Simulation summary

1. Ni₃TeO₆ (space group R3, #146): MS2 Ni spin moment 1.62 Bohr magnetons; vs experiment: ordered moment 2.03 μB (for Ni, neutron powder diffraction)
2. NiNb2O6 (space group Pbcn): rVV10 Ni spin moment 1.54 Bohr magnetons
3. Ni₂Mo₃O₈ (space group P6₃mc, #186), on the r2SCAN+U structure: PBEsol with its own U and V Ni spin moment 1.71 Bohr magnetons; vs experiment: ordered moment 1.1 μB (hexagonal, polar honeycomb M2Mo3O8 type, single crystal, for Ni, 2 K, single-crystal neutron diffraction)
4. vaesite (NiS₂): AM05 Ni spin moment 0.00 Bohr magnetons; vs experiment: ordered moment 1.17 μB (for Ni)
5. nickelphosphide (Ni₃P): r2SCANh Ni spin moment 0.00 Bohr magnetons
6. kagome-staircase Ni₃V₂O₈: vdW-DF2 Ni spin moment 1.51 Bohr magnetons; vs experiment: ordered moment 2.28 μB (single crystal, for Ni, 0.1 K, single-crystal neutron diffraction)
7. NiSO₄ (space group Cmcm, #63): optB88-vdW Ni spin moment 1.58 Bohr magnetons; vs experiment: ordered moment 2.1 μB (CrVO4 type, for Ni, neutron diffraction)
8. Ni2SiO4 (space group Fd-3m): vdW-DF-cx Ni spin moment 1.54 Bohr magnetons; vs experiment: Ni2SiO4 (Pnma): ordered moment 2.08 μB (for Ni, the larger of two sites' moments, at 2 K, by neutron diffraction, on a powder)